DFT results

Task: estimate the SevenNet-0 (machine-learned potential) result for hexagonal MoP (#187) (uniaxial strain ε = -1.6% along [0001]) (remark: without LO-TO splitting).
Answer: highest zone-center phonon 336 cm-1
In the lab, unstrained MoP (P-6m2) shows a highest zone-centre phonon of 409 cm⁻¹ (single crystal, Raman at room temperature).

Q: What does r²SCAN give for monoclinic ordered MgGe0.5Sn0.5O3 (#9) (+1.5% biaxial strain parallel to (100), zero out-of-plane strain)?
A: The electron effective mass is 0.39 m_e.

Q: What does HSE06@PBE give for a 2D form of MoTe2 (biaxial strain ε∥ = +3.6%)?
A: The electron affinity is 3.70 eV.

Task: estimate the PBE+U result for monoclinic NiSnNb2O8 (#12) (+1% biaxial strain parallel to (001), zero out-of-plane strain).
Answer: hole mass (harmonic mean over directions) 1.488 m_e and largest spin moment on one atom 1.751 μB

Q: What does GGA-PBE give for rhombohedral HgSbS2 (#166)?
A: The volume is 23.9 Å³/atom.

Task: estimate the MEAM (force field) result for MoPt (P-6m2) (-1% biaxial strain in the (0001) plane) (remark: without LO-TO splitting).
Answer: highest zone-center phonon 338 cm-1

Q: What does MACE-MPA-0 (machine-learned potential) give for YScInN3 (P3m1) (-0.8% biaxial strain in the (11-20) plane)?
A: The energy relative to the unstrained cell is 1.758 meV/atom and the mean in-plane stress, positive in tension is -2.708 GPa.

Task: estimate the r²SCAN result for barium monoferrite (BaFe2S4) (+2.4% biaxial strain parallel to (001), zero out-of-plane strain).
Answer: magnetic moment 0.00 μB/atom

Task: estimate the GGA-PBE result for tetragonal W2SiN (#123).
Answer: formation energy 0.88 eV/atom

Q: What does MACE-MPA-0 (machine-learned potential) give for rock-salt CdTe (Fm-3m)?
A: The longitudinal speed of sound in a polycrystal is 3.180 km/s, the transverse speed of sound in a polycrystal is 1.662 km/s and the elastic Debye temperature is 180.2 K.
Experimentally, CdTe (F-43m) has a Debye temperature of 164 K (from elastic constants). Experimentally, CdTe (zincblende, F-43m) has a longitudinal speed of sound of 3.4 km/s (300 K) and a transverse speed of sound of 1.7 km/s (300 K).

Q: What does GGA-PBEsol give for tetragonal TaPtAl2 (#139)?
A: The volume is 15.5 Å³/atom.

Task: estimate the r²SCAN result for MgH2 (Pa-3).
Answer: lowest optical phonon at the zone centre (negative if imaginary) 154.0 cm⁻¹, mean electronic relative permittivity 4.117, long-wavelength refractive index (mean over directions) 2.029 and birefringence (extraordinary less ordinary index) 0.000
Experiment gives MgH2 (alpha, rutile type, P42/mnm) a refractive index of 1.96 (at 589.3 nm, along c, optical measurement).

Q: What does GGA-PBEsol give for monoclinic ordered Na0.25Li1.75O (#8)?
A: The lattice constant a is 11.35 Å, the lattice constant b is 3.298 Å, the lattice constant c is 5.797 Å, the density is 2.110 g/cm³, the mean distance to the nearest neighbour is 1.946 Å and the β of the conventional cell is 100.3 °.

Q: What does GGA-PBEsol give for rhombohedral ordered Sn0.25Si0.75 (#160) ((0001) biaxial strain, ε = +3%)?
A: The lattice constant a is 4.156 Å, the lattice constant c is 19.61 Å, the density is 3.448 g/cm³, the mean distance to the nearest neighbour is 2.438 Å, the shortest distance from Si to its first shell of neighbours is 2.346 Å and the longest distance from Si to its first shell of neighbours is 2.603 Å.

Q: What does DFT-LDA give for a sheet of TiSeTe?
A: The density of states within about 0.2 eV of the Fermi level is 0.452 states/eV per atom.

Q: What does rev-vdW-DF2 give for tetragonal GeO (#129)?
A: The hole mass (harmonic mean over directions) is 1.350 m_e.